1. Sc2Ti2Cu8InGa3 (space group I4/mmm): PET-OMat-S (machine-learned potential) bulk modulus 91 GPa
2. TaMo$_3$W$_2$Al$_2$ (space group I4mm): HSE06 bulk modulus 239 GPa
3. Pd$_8$GaGe$_2$ (space group Immm): GGA-PBEsol bulk modulus 180 GPa
4. FeCo$_4$Ge (space group C2/m): SevenNet-l3i5 (machine-learned potential) bulk modulus 194 GPa
5. MgPt$_2$Ni (space group I4/mmm): EAM (force field) (remark: doubtful: it relaxed to a cell whose proportions differ from the given one's by over 8%) bulk modulus 186 GPa
6. Pd2Si (space group Fm-3m): PET-OMat-S (machine-learned potential) bulk modulus 157 GPa
7. Zr$_2$Sn (space group P4/nmm): GGA-PBEsol bulk modulus 110 GPa
8. Mo$_2$Ga$_2$C (space group P6$_3$/mmc): HSE06 bulk modulus 177 GPa [observed: bulk modulus 139 GPa (synchrotron X-ray diffraction in a diamond anvil cell)]